Simulation summary

ordered Hf₀.₅Ti₀.₅Se₂ [C2/m] by r2SCAN+D3(BJ) (remark: doubtful: the gap is so narrow that the bands may be crossed or inverted) -> theoretical band gap 0.06 eV
Au3In2Ga4 [P-3m1], Zn substituting for Ga (10-fold site), 25% Zn by PBE -> average DOS within approximately ±0.4 eV of the Fermi level 0.324 states/eV per atom
Al4HfZrC5 [R3m], neutral Al vacancy (site 1 of 4), 33-atom cell, from the pure elements by PBEsol -> E_f 5.87 eV
MnP-type nickel germanide, (010) face, 7.0 Å film by PBE+rVV10L (remark: doubtful: it includes the strain energy of another functional's geometry) -> γ_surf 1.70 J m⁻²
Al2PAs [R-3m] by PBE -> average DOS within approximately ±0.4 eV of the Fermi level 0.328 states/eV per atom
Sb₂SeTe₂, 2D form by PBEsol (remark: doubtful) -> electron affinity χ 4.67 eV
CsScBr₃ [Pm3̄m] by PET-MAD-S 1.6 (machine-learned potential) -> bulk modulus B0 30 GPa
LiBSe₂ [P3m1] by LDA -> average volume per atom 17.2 A^3/atom
Ge3Si3N8 [Pm], neutral Si vacancy (site 1 of 3), 28-atom cell, from the pure elements by PBE -> E_f 11.06 eV
Hf2SSe2Te [Pm], sheet, 1 layer by PBE+rVV10L (remark: doubtful) -> average DOS within approximately ±0.2 eV of the Fermi level 0.102 states/eV per atom
TiRuNiAl [P4mm] by LDA (remark: doubtful: it includes the strain energy of another functional's geometry) -> formation enthalpy -0.67 eV per atom
ordered Hf₀.₂₅Zr₀.₇₅Se₂ [P3̄m1], 2D form, 1 layer by r2SCAN+rVV10 (remark: doubtful: it includes the strain energy of another functional's geometry) -> formation enthalpy -1.49 eV per atom
scandium aluminate (ScAlO₃) [R3c] by PBE -> εs 16.2
Pd₅Pt₇Zn₂Al₂ [I4̄2m] by r²SCAN (remark: doubtful: it includes the strain energy of another functional's geometry) -> formation energy referenced to the P4/mmm phases of Pt₆ZnAl and Pd₆ZnAl -5.240 meV atom⁻¹
Ba₄Y₂ScInSe₁₀ [Cm] by LDA (remark: doubtful: it includes the strain energy of another functional's geometry) -> formation enthalpy -1.78 eV per atom
Ga2AlAs3 [Imm2], (010) surface, 12.2 Å film by PBE -> γ_surf 0.55 J m⁻²
CoAg, (11-20) film, about 8 Å thick, with Pd for the outermost Ag by RPBE -> average DOS within approximately ±0.2 eV of the Fermi level 1.057 states/eV per atom, spin polarization around the Fermi energy -76.44 %, largest on-site spin moment 1.934 μ_B
Cs₂NaBr₃ [P3̄m1], (112̄0) face, 7.1 Å film by HSE06@PBE -> electron affinity χ 1.44 eV
Cu8Sb3As [P4mm], neutral As-on-Sb antisite (site 3 of 3), 24-atom cell by PBEsol -> average outward breathing displacement of the defect's nearest neighbours -0.058 Å, maximum host-atom displacement 0.216 Å
SnSi3 [Fmm2] by PET-OMAD-S (machine-learned potential) -> formation enthalpy 0.19 eV per atom
magnesium oxide (MgO) [F4̄3m], (110) face, 11.2 Å film by PET-OMAD-S (machine-learned potential) -> γ_surf 1.44 J m⁻² [experiment: MgO (Fm-3m): mean surface energy 1.2 J/m² (298 K)]
ZrTi₂SnS₈ [Pm] by LDA -> average DOS within approximately ±0.4 eV of the Fermi level 0.178 states/eV per atom
Mo₂Re [Fmmm], (100) face, 7.8 Å film by LDA -> average DOS within approximately ±0.2 eV of the Fermi level 1.163 states/eV per atom
2H-WSSe by LDA (VWN) -> orientationally averaged effective hole mass (harmonic average) 0.715 m_0
AlB₃P₂As₂ [R3m] by PET-OMAD-S (machine-learned potential) -> formation enthalpy -0.14 eV per atom
Ti₂ReRu [Fm3̄m], (110) face, 4.4 Å film by PBE -> work function 4.45 eV
Pb₂SnSeTe₂ [P3̄m1] by PBE -> average volume per atom 32.8 A^3/atom
VReSeS3, sheet by HSE06 (remark: doubtful: it includes the strain energy of another functional's geometry) -> mixing energy relative to isostructural VReS₄ and VReSe₄ sheets 3.408 meV atom⁻¹
GeO2 [R32] by optB86b-vdW (remark: doubtful: it includes the strain energy of another functional's geometry) -> formation enthalpy -1.58 eV per atom [experiment: GeO2 (amorphous): formation enthalpy -129.08 kcal/mol, or -1.8658 eV/atom]
Sr₃As₄ [Fdd2] by PET-OMat-S (machine-learned potential) -> average volume per atom 29.3 A^3/atom [experiment: volume 28.30 Å³/atom (diffraction)]
CdCl2-type CoCl2 [R-3m], sheet, 2 layers by rev-vdW-DF2 -> ionization potential 6.39 eV
ordered NiGe₀.₅Si₀.₅ [P2₁/m], (010) face, 3.4 Å film by r²SCAN -> work function 4.70 eV